Calculated properties

With MACE-MPA-0 (machine-learned potential), we obtain for ordered Sn0.2Ge0.8 [#44] a formation energy from the elements of 0.03 eV atom⁻¹. Calculations on PtNiAl3 [#156] with DFT (LDA) (remark: doubtful: it includes the strain energy of another functional's geometry) yield a formation energy from the elements of -0.82 eV atom⁻¹. Calculations on MgZnCd2O4 [Amm2] with SCAN yield a formation energy from the elements of -1.70 eV atom⁻¹. Calculations on InGaO3 [#155] with PBEsol+D3(BJ) yield a formation energy from the elements of -1.81 eV atom⁻¹. With DFT-PBEsol, we obtain for InGa3Al3P7 [#8] a formation energy from the elements of -0.44 eV atom⁻¹. With DFT-PBE, we obtain for osbornite (titanium nitride) a formation energy from the elements of -1.74 eV atom⁻¹. In experiments on it, the formation enthalpy is -338 kJ/mol (fcc). Calculations on Pb2CGe [#160] with DFT-PBEsol (remark: doubtful: it includes the strain energy of another functional's geometry) yield a formation energy from the elements of 1.04 eV atom⁻¹. Calculations on D023 ZrAl3 [I4/mmm] with DFT-PBEsol yield a formation energy from the elements of -0.51 eV atom⁻¹. Measurements on it find a formation enthalpy of -0.5079 eV/atom (Knudsen effusion).